Computed values

formula  symmetry  case  functional  remark  result  measured
NiSc2RuTe2  I-42d, no. 122  -  r²SCAN+rVV10  -  formation energy per atom -0.88 eV per atom  -
TlSe (thallium monoselenide)  Fm-3m, no. 225  -  DFT-r2SCAN  -  average volume per atom 27.2 A^3/atom  TlSe (I4/mcm): volume = 28.02 Å³/atom (diffraction)
HfGeAs2Te6  Cm, no. 8  gap: G0W0, wavelength: 1064, thickness: 500  r²SCAN+rVV10  -  theoretical Kane energy EP of the lowest direct interband transition 1.34 eV  -
KAlTiO4  P63, no. 173  -  GW (G0W0 from r²SCAN)  -  theoretical energy gap 7.20 eV  -
Bi2HgS4  C2/m, no. 12  -  r²SCAN+rVV10  -  formation energy per atom -0.35 eV per atom  -
Ti3TcH4  P4/mmm, no. 123  -  DFT-r2SCAN  -  crystal density 5.60 g/cm^3; signed distance to the hull of all other phases (positive above) -4 meV per atom; D(EF) 0.17 per eV per atom  -
Rb2Se5  C2/m, no. 12  -  DFT-HSE06  -  theoretical energy gap 1.57 eV  -
Y4CI5  C2/m, no. 12  -  r²SCAN+rVV10, from the Fermi surface  -  average plasma frequency ωp 1.61 eV  -
ordered Ba0.5Sr0.5NbO3  P4/mmm, no. 123  -  DFT-r2SCAN  -  avg. imaginary dielectric constant from band-to-band transitions (800–2500 nm) 0.3; spectrally averaged (700–1350 nm) volume-normalised absorption of a small nanosphere in water 52.8 μm² per μm³; spectrally averaged (400–700 nm) volume-normalised absorption of a small nanosphere in water 10.5 μm² per μm³  -
CrB-type niobium monoboride  -  -  DFT-PBEsol  -  ρel-ph (T = 300 K, lowest-resistivity direction) 7.74 uOhm cm; ρ_max/ρ_min over crystal directions 1.51; phonon contribution to the electrical resistivity at 77 K (Ziman formula) 0.56 uOhm cm; phonon-limited temperature coefficient of resistivity α (300 K) 0.46 % per K; Drude transport lifetime τtr at T = 300 K 22.9 fs; Drude plasma frequency ωp from PBEsol 4.89 eV  -
Nb4CoP  P4/mcc, no. 124  -  r²SCAN+rVV10  -  net magnetization 0.00 μ_B/atom  -
NaCu2S2  I4/mmm  -  DFT-r2SCAN  -  formation energy per atom -0.59 eV per atom  -
SnO2 (tin(IV) oxide)  C2/m, no. 12  -  r²SCAN+rVV10  -  net magnetization 0.00 μ_B/atom  -
K2Pb2O3  I213, no. 199  -  r²SCAN+rVV10  -  average volume per atom 20.8 A^3/atom  volume = 21.31 Å³/atom (diffraction)
Zr2AlN MAX phase  -  -  DFT-r2SCAN  -  crystal density 5.66 g/cm^3; signed distance to the hull of all other phases (positive above) 53 meV per atom; cohesive energy 6.14 eV per atom; D(EF) 0.37 per eV per atom  -
RbAg2HS2  I4mm, no. 107  -  r²SCAN with independent particles and r²SCAN's gap, where absorption reaches 1 per μm  by direct transitions alone, 0.22 eV above the indirect gap  E(α = 1 μm⁻¹) 1.55 eV  -
half-Heusler MgCuBi  -  -  r²SCAN+rVV10, for the best-conducting or the mean polarisation  -  lowest plasmon energy for the electric field along the most conductive direction or averaged over directions 0.65 eV  -
Cs2NbO3F  Cm, no. 8  temperature: 300  self-consistent phonons (a learned potential corrected by r²SCAN+rVV10, on DFT's structure as the potential relaxed it when warm)  -  lowest static mode wavenumber in the superlattice at 300 K from SCPH using an r2SCAN-corrected machine-learned force field 25 cm^-1; lowest cell-doubling ω_static (SCPH, 300 K, r2SCAN-corrected MLP) 25 cm^-1; lowest static optical phonon frequency at Γ (SCPH, r²SCAN-corrected potential, 300 K) 74 cm^-1; static ω of the lowest optical phonon at Γ (if polar, T = 300 K, SCPH, r²SCAN-corrected ML potential) 74 cm^-1; SCPH anharmonicity parameter σ at T = 300 K with quantum nuclear motion, using an interatomic potential corrected to the r2SCAN level 0.22; V(300 K) from SCPH with an ML potential corrected to r²SCAN 18.44 A^3/atom  -
Cs2LiAlSb2  Ibam, no. 72  -  r²SCAN+rVV10  -  formation energy per atom -0.67 eV per atom  -
RbMgHF2  P63/mmc, no. 194  -  r²SCAN+rVV10  -  net magnetization 0.00 μ_B/atom  -
BiBr (bismuth(I) bromide)  P63/mmc, no. 194  -  r²SCAN+rVV10  -  formation energy per atom -0.26 eV per atom  -
Ca2BiVO6  Cmc21, no. 36  -  DFT-r2SCAN  -  maximum thickness-extensional electromechanical coupling k_t² 0.0 %; d33,max 1.8 pC/N; maximum longitudinal piezoelectric constant e33 0.11 C/m2; maximum e31,f 0.49 C/m2; g33,max 12.4 mV m/N; maximum piezoelectric energy-harvesting FOM (e31,f)²/(ε_0ε_r) 1.7 GPa  -
Hf2ZrS  P-6m2, no. 187  -  DFT-r2SCAN  -  net magnetization 0.00 μ_B/atom  -
diaspore (AlO(OH))  Pnma  -  DFT-HSE06  -  theoretical Eg^dir 7.64 eV  -
Na2NiO2  Cmc21  -  r²SCAN+rVV10  -  average volume per atom 11.5 A^3/atom  volume = 11.84 Å³/atom (diffraction)
Sm3(BO3)S3  P-1, no. 2  -  r²SCAN+rVV10  4f moments left out  net magnetization 0.00 μ_B/atom  -
Na2Li3Hg2Bi5  I4mm, no. 107  -  r²SCAN+rVV10  -  signed distance to the hull of all other phases (positive above) 25 meV per atom; cohesive energy 2.10 eV per atom; D(EF) 0.31 per eV per atom  -
BaMgF4 (barium magnesium tetrafluoride)  Cmc21, no. 36  -  DFT-HSE06  -  theoretical Eg^dir 9.33 eV  optical gap = 9.5 eV (absorption onset from transmission and excitation spectra)
HgZnS2  Pmc21  -  an optimally tuned hybrid with spin-orbit coupling  -  theoretical energy gap 1.88 eV  -
Ga3SbO7  R3c, no. 161  -  DFT-r2SCAN  -  crystal density 5.82 g/cm^3; cohesive energy 4.67 eV per atom  -
LiZn2  Cmcm, no. 63  -  DFT-r2SCAN  -  formation energy per atom -0.19 eV per atom  -
CaCuF4  I4/mcm  -  PBEsol+U  -  high-frequency dielectric constant 2.55; lowest optic-mode frequency ω_opt,min 95 cm^-1; highest zone-centre phonon wavenumber with the longitudinal-optical (LO) correction 552 cm^-1; combined spectral width of the hyperbolic regions 201 cm^-1; lowest polar phonon frequency 102 cm^-1  -